Calculations on the Sn_Co defect in B2 CoGa [No. 221] (1 in 16) with rev-vdW-DF2 yield a DOS near EF (about ±0.4 eV) of 0.579 states/eV per atom, a spin polarization ratio near the Fermi energy of 9.80 %, a total spin moment ms of the cell of 5.834 Bohr magnetons and a largest local spin magnetic moment μ_spin of 0.508 Bohr magnetons. With r2SCAN, we obtain for a (100)-oriented film of AlCaGaZn2 (about 10 Å thick ({100} on the underlying tetragonal axes), with Sn for the outermost Al) an E_vac − EF of 4.02 eV. With r2SCAN, we obtain for the neutral V_Fe defect in FeNb2 [No. 139] (27-atom cell, Nb-rich) (remark: doubtful) a formation enthalpy of 1.98 eV. With LDA, we obtain for MnSeTe [P3m1] a DOS near EF (about ±0.2 eV) of 0.753 states/eV per atom, a Fermi velocity averaged over the Fermi surface of 2.998 10⁵ m/s, a spin polarization ratio near the Fermi energy of -41.37 %, a largest local spin magnetic moment μ_spin of 2.382 Bohr magnetons, a magnetocrystalline anisotropy energy (positive for an easy axis) of 0.137 meV/atom and a magnetocrystalline anisotropy energy per unit volume (positive values favor an easy axis) of 1.079 MJ/m³. With rVV10, we obtain for a two-dimensional crystal of HfS2Se2Zr [No. 8] (1 layer) a cleavage energy Ecl of 0.38 J m⁻². Calculations on a neutral Ag-on-Co antisite (next to 4 Ag, 6 Co and 2 Ni) in Co4Ni3Ag [P2/m] (32-atom cell) with PBEsol yield a DOS near EF (about ±0.4 eV) of 1.121 states/eV per atom, a spin polarization ratio near the Fermi energy of -70.02 %, a total spin moment ms of the cell of 32.62 Bohr magnetons and a largest local spin magnetic moment μ_spin of 1.760 Bohr magnetons. Calculations on the Pd_Al defect in 2H delafossite AgAlO2 (1 in 8) with PBEsol (remark: doubtful) yield a total spin moment ms of the cell of 0.125 Bohr magnetons and a largest local spin magnetic moment μ_spin of 0.067 Bohr magnetons. With MACE-MPA-0 (machine-learned potential), we obtain for a neutral Ga-on-As antisite (site 5 of 6) in Ga3Al2BAs6 [P3m1] (48-atom cell, from the pure elements) a formation enthalpy of 1.27 eV. With mTASK, we obtain for RhSSb [No. 198] a calculated energy gap of 1.31 eV. With HSE06, we obtain for the AuCo3Sn2(10-10) surface [No. 164] (7.5 Å film) a DOS near EF (about ±0.2 eV) of 0.190 states/eV per atom, a spin polarization ratio near the Fermi energy of 36.57 % and a largest local spin magnetic moment μ_spin of 2.308 Bohr magnetons. With PBEsol, we obtain for the W_Hf defect in HfMoN2 [No. 187] (25% W) a DOS near EF (about ±0.4 eV) of 0.450 states/eV per atom. With r2SCAN, we obtain for the neutral V_Sn defect in InSnZr2 [No. 123] (32-atom cell, from the pure elements) a formation enthalpy of 2.37 eV. With r2SCAN, we obtain for the neutral Se_i defect in Se4SiY5 [No. 87] (30-atom cell) a DOS near EF (about ±0.4 eV) of 0.345 states/eV per atom. Calculations on S substituting for P in Pd2SnP [Pnma] (1 in 8) with r2SCAN yield an a of 13.73 Å, a unit-cell edge length b of 3.763 Å, a lattice constant c of 5.526 Å, an average distance from the dopant site to its 6 nearest neighbors of 2.527 Å and a per-atom volume change ΔV/V0 of 0.329 %. Calculations on LiNb3O8 [No. 14] with r2SCAN+rVV10 yield a calculated energy gap of 3.60 eV. In experiments on LiNb3O8 (P21/c), the band gap is 3.76 eV (powder, diffuse reflectance). With PBEsol, we obtain for the neutral V_Mo defect (site 4 of 4) in Mo15Nb [No. 221] (32-atom cell) a DOS near EF (about ±0.4 eV) of 0.611 states/eV per atom.